PET-OMAD-S (machine-learned potential) gives AuSbS2 in R-3m a C44 of 9.23 GPa, a Poisson's ratio (Voigt–Reuss–Hill average) of 0.445, a longitudinal wave speed cL in a polycrystal of 3.602 km s⁻¹, a speed of sound (shear waves, polycrystal) of 1.134 km s⁻¹ and a Debye temperature from elastic wave velocities of 142.1 K. DFT (PBEsol) gives monoclinic Ga₂O₃ (+3% biaxial strain in the (100) plane, other dimensions held) a calculated band gap of 1.8 eV. Experimentally, unstrained Ga2O3 (C2/m) has a band gap of 4.9 eV (direct). DFT (PBE) gives TiNbCo₄ in F4̄3m, #216 (+1.5% biaxial strain in the (001) plane, other dimensions held) a mean nearest-neighbour distance of 2.506 Å, a shortest Nb–neighbor distance in the first coordination shell of 2.782 Å and a distance from Nb to its farthest first-shell neighbor of 2.925 Å. optB88-vdW gives NbTiMoN3 in Amm2 a mean density of states in a window of roughly ±0.2 eV centred on EF of 0.124 states/eV per atom. DFT (PBE) gives CrTiN₂ in P4/mmm, #123 a magnetization M of 0.6 μ_B/atom. DFT (PBEsol) gives ordered PbGe₀.₅Si₀.₅O₄ in P4̄m2, #115 a D_calc of 3.497 g/cm^3, a mean nearest-neighbour distance of 1.727 Å, a lattice parameter a of 5.984 Å, a lattice constant c of 8.530 Å and a ⟨dNN⟩ (Pb site, 4-fold coordination) of 2.003 Å. PET-OMat-S (machine-learned potential) gives Mo₂Pt₄NiSi₅ in Pm, #6 (-1% uniaxial strain along [001]) a volume per atom of 15 Å³ per atom. PET-MAD-S 1.6 (machine-learned potential) predicts that CoNi₃Si₈ in Pmmm, #47 (+2% biaxial strain in the (001) plane) has a strain energy of 9.034 meV per atom and an average in-plane stress (σxx + σyy)/2 (tensile > 0) of 5.222 GPa. MACE-MPA-0 (machine-learned potential) predicts that ordered NbW₀.₅Mo₀.₅ in Pmm2, #25 (+2% biaxial strain in the (001) plane) has a volume per atom of 17 Å³ per atom. PET-MAD-S 1.6 (machine-learned potential) predicts that SbB₂N₃ in P6̄m2, #187 (remark: doubtful: it includes the strain energy of another functional's geometry) has a heat of formation of 1.4 eV atom⁻¹. DFT (PBE) predicts that ZrNbMn in Imma, #74 has a lattice parameter a of 5.299 Å, a b lattice parameter of 5.521 Å, a lattice constant c of 7.092 Å, a D_calc of 7.653 g/cm^3, a mean nearest-neighbour distance of 2.708 Å and a shortest Nb–neighbor distance in the first coordination shell of 2.608 Å. mBJ predicts that Cd5Se4Te in I-4m2 has a direction-averaged hole mass mh (harmonic mean) of 0.440 m_0. PET-OMat-S+D3(BJ) (machine-learned potential) gives ordered W₀.₅Mo₀.₅Se₂ in P6̄m2, #187 (+0.75% biaxial strain in the (0001) plane) a strain energy of 1.505 meV per atom and an average in-plane stress (σxx + σyy)/2 (tensile > 0) of 1.595 GPa. r2SCAN+rVV10 gives Ir3Co7 in P3m1 (at 10 GPa) a mean density of states in a window of roughly ±0.2 eV centred on EF of 0.847 states/eV per atom, a spin polarization near EF of -37.24 % and a max. atomic spin moment ms of 1.977 μB. DFT (PBEsol) predicts that an atomically thin sheet of ordered NbSeS₀.₅Te₀.₅ (+2% uniaxial strain in its plane, at right angles to a shortest lattice vector, other dimensions held) (remark: doubtful) has a WF of 5.4 eV. DFT (PBEsol) gives ordered Cd₀.₅Mg₀.₅Ga₂O₄ in F4̄3m, #216 (-2% biaxial strain in the (001) plane) (remark: doubtful) a direction-averaged hole mass mh (harmonic mean) of 1.077 m_0. DFT (PBEsol) gives BeCd3S2Se2 in P3m1 an electron effective mass of 0.12 m_0. DFT (PBEsol) gives Cd₃SSeTe in P3m1, #156 a volume per atom of 29 Å³ per atom. SevenNet-l3i5 (machine-learned potential) predicts that CsB₃C₅ in Amm2, #38 (remark: without LO-TO splitting) has a maximum zone-center phonon frequency (no LO-TO splitting) of 1349 cm^-1. hybrid DFT (HSE06) predicts that Ni₃TeO₆ in R3, #146 (remark: not the ground state) has a magnetization M of 0.6 μ_B/atom. DFT (PBEsol) gives ordered Sc₀.₅In₀.₅N in R3̄m, #166 (+3% biaxial strain in the (10-10) plane) an average in-plane stress (σxx + σyy)/2 (tensile > 0) of 10.20 GPa. SevenNet-0 (machine-learned potential) predicts that TiCoSi in P6̄2m, #189 (+1% biaxial strain in the (0001) plane, other dimensions held) has a strain energy of 2.968 meV per atom and an average in-plane stress (σxx + σyy)/2 (tensile > 0) of 3.546 GPa. DFT (PBEsol) gives rocksalt LiH (-3% biaxial strain in the (111) plane, other dimensions held) a lowest zone-center optical phonon frequency (negative if imaginary) of 689.3 cm^-1 and an average high-frequency dielectric constant of 4.857. Experiment gives unstrained LiH (Fm-3m) an electronic permittivity of 3.6 (table mostly at 300 K). EAM (force field) gives Fe₇Ni in Im3̄m, #229 (-3% uniaxial strain along [110]) a strain energy of 6.391 meV per atom and a uniaxial stress (tension positive) of -5.654 GPa. r2SCAN+D3(BJ) gives GeSSe in P3m1, #156 an electron effective mass of 0.35 m_0. MACE-MPA-0 (machine-learned potential) gives Na2O in Pn-3m (at 2 GPa) a volume per atom of 20 Å³ per atom. In experiments on Na2O (Fm-3m) at ambient pressure, the volume is 14.25 Å³/atom (diffraction). DFT (PBE) predicts that Li₂TaVO₆ in P4/m, #83 has a volume per atom of 11 Å³ per atom. PBE0@PBE gives Cd4SSe3 in Cm a calculated band gap of 2.0 eV. DFT-LDA predicts that CaMnO₃ in Pm3̄m, #221 (at 2.5 GPa) has a magnetization M of 0.0 μ_B/atom. DFT-LDA predicts that CaCu5-type LaCo₅ in P6/mmm, #191 has a magnetization M of 1.1 μ_B/atom. Measurements on it find a saturation moment per atom of 1.22 μB. AM05 gives Fe₃NiSb₃As₅ in Pm, #6 a calculated band gap of 0.0 eV. DFT (PBE) gives Rb₂Te in P6₃/mmc, #194 an electron effective mass of 0.23 m_0.